{"formula": "SmZn", "sg": "Pm-3m", "xc": "r²SCAN", "remark": "4f moments left out; the magnetic order is undecided", "net magnetic moment μ [μ_B/atom]": 0.10, "measured": "saturation moment per atom = 0.035 μB (CsCl type)"}
{"formula": "GaSn2Bi", "sg": "R3m", "case": "(10-14) surface", "xc": "r2SCAN+rVV10", "surface energy σ [J/m2]": 0.68}
{"formula": "Hf2CBi", "sg": "P63/mmc", "xc": "r²SCAN", "volume [A^3/atom]": 18.1}
{"formula": "orthorhombic TlIn₂GaTe₄", "sg": "I222", "xc": "r2SCAN+rVV10", "ΔHf [eV atom⁻¹]": -0.41}
{"formula": "Ca3PtAl8O16", "sg": "Cm", "xc": "HSE", "computed Eg [eV]": 3.56}
{"formula": "hexagonal NaLiCO₃ (lithium sodium carbonate)", "sg": "P6̄2m", "xc": "r²SCAN", "volume [A^3/atom]": 11.0, "measured": "NaLiCO3 (P1): volume = 10.78 Å³/atom (295 K, diffraction)"}
{"formula": "Hf7Sn8VF48", "sg": "I4/mmm", "xc": "r2SCAN0", "ρ [g/cm³]": 3.97, "signed distance to the hull of all other phases (positive above) [meV per atom]": 100}
{"formula": "orthorhombic Gd(OH)S", "sg": "Pnma", "xc": "HSE", "computed Eg [eV]": 3.40}
{"formula": "rhombohedral Fe₃Co₃Si₂", "sg": "R3m", "case": "(112̄0) surface", "xc": "RPBE", "remark": "on (11−20), next to Co, Fe and Si", "final-state energy EFS for N₂ dissociation (adjacent fragments, RPBE) [eV]": -0.07}
{"formula": "hexagonal KCuTe", "sg": "P6₃/mmc", "xc": "r²SCAN", "ion-clamped dielectric constant (r²SCAN)": 6.53}
{"formula": "orthorhombic W₄GaC₂", "sg": "Cmcm", "xc": "r²SCAN", "ρ [g/cm³]": 15.41, "E_coh [eV atom⁻¹]": 6.95, "Fermi-level density of states [per eV per atom]": 0.578}
{"formula": "orthorhombic Sc₂Rh₅Sb", "sg": "Pbam", "xc": "r²SCAN", "bulk modulus [GPa]": 188}